Relaxed structures from a DFT study of B on Zr's site in HfZrO4 (Cmmm)

They can include metastable forms and reference structures, such as a clean host or a free molecule. Learned potentials proposed many of the starting structures, and made any amorphous part.

A periodic cell (BHf12O48Zr11, charge +2, atomic moments summing to 0.9 μB), relaxed in r2SCAN with forces of up to 0.30 eV/Å left:
72
Lattice="6.855 -6.8707 0 -6.855 -6.8707 0 0 0 -9.7154" pbc="T T T"
Hf 3.427 -10.303 -9.701
Hf -0.082 -6.879 -9.708
O 4.654 -6.83 -9.708
O -2.265 -7.057 -9.397
O 0.004 -12.433 -8.142
Zr 0.041 -10.314 -8.117
O -3.209 -8.915 -8.111
O 3.392 -8.893 -8.128
O 0.05 -8.201 -8.123
B -2.802 -7.503 -8.089
Zr 3.188 -6.84 -8.109
O -0.011 -5.551 -8.112
O 3.369 -4.714 -8.118
O -3.437 -4.611 -8.114
Zr 0.002 -3.431 -8.116
O -0.012 -1.294 -8.143
O -4.276 -6.828 -7.991
O -2.162 -7.102 -6.806
O -4.763 -6.88 -6.725
O -1.33 -10.352 -6.497
Hf -3.407 -10.319 -6.473
O 1.345 -10.268 -6.477
Hf 3.431 -10.287 -6.541
Hf -0.051 -6.888 -6.508
Hf 6.694 -6.863 -6.518
O 4.699 -6.834 -6.549
O -1.334 -3.357 -6.494
O 1.363 -3.406 -6.504
O 2.024 -6.853 -6.427
Zr -3.351 -6.866 -4.953
O 0.075 -12.439 -4.904
Zr 0.001 -10.3 -4.878
O -3.443 -8.948 -4.889
O -0.059 -8.177 -4.865
Zr 3.476 -6.882 -4.866
O -0.127 -5.551 -4.916
O -3.406 -4.793 -4.93
O 3.442 -4.738 -4.865
Zr -0.002 -3.419 -4.886
O 0.066 -1.286 -4.897
O 3.427 -8.961 -4.827
Hf -3.433 -10.297 -3.256
O -1.354 -10.319 -3.255
O 1.349 -10.318 -3.254
O -4.648 -6.866 -3.257
O -2.054 -6.874 -3.345
Hf 0.053 -6.846 -3.272
O 2.076 -6.81 -3.274
O 1.34 -3.468 -3.254
Hf -3.429 -3.437 -3.265
O -1.344 -3.405 -3.258
Hf -6.765 -6.852 -3.245
O 4.815 -6.846 -3.241
O 3.42 -8.968 -1.682
O -0.131 -8.164 -1.651
Zr -3.183 -6.866 -1.732
Zr 3.394 -6.886 -1.677
O 0.087 -12.44 -1.584
Zr -0.002 -10.3 -1.634
O -3.46 -8.919 -1.611
O -0.197 -5.561 -1.611
O -3.422 -4.821 -1.592
O 3.434 -4.734 -1.64
Zr -0.006 -3.418 -1.63
O 0.071 -1.286 -1.592
O 1.986 -6.843 -0.087
Hf -3.409 -10.313 -0.037
O -1.335 -10.347 -0.021
O 1.343 -10.26 -0.044
Hf 6.576 -6.863 0
O -1.337 -3.368 -0.025
O 1.358 -3.422 -0.016
